First-principles data

1. Ca4ClIP2 [R-3m]: mBEEF volume 28.4 Å³/atom
2. LiPr2O3H [Immm]: DFT (PBEsol) volume 11.1 Å³/atom
3. TaVPt2 [P4/mmm]: TM volume 15.0 Å³/atom
4. Cu2LiNi [P4/mmm]: PET-OMat-S (machine-learned potential) volume 11.4 Å³/atom
5. Cd3Se2Te [P3m1]: r²SCAN+SOC volume 30.9 Å³/atom
6. CoNiS2 [R-3m]: r2SCAN meta-GGA volume 15.4 Å³/atom
7. B4MnZr2 [Immm]: r²SCAN+rVV10 volume 11.2 Å³/atom
8. beta-zirconium monosilicide [Cmcm]: OFR2 volume 17.4 Å³/atom; vs expt.: volume 17.49 Å³/atom (diffraction)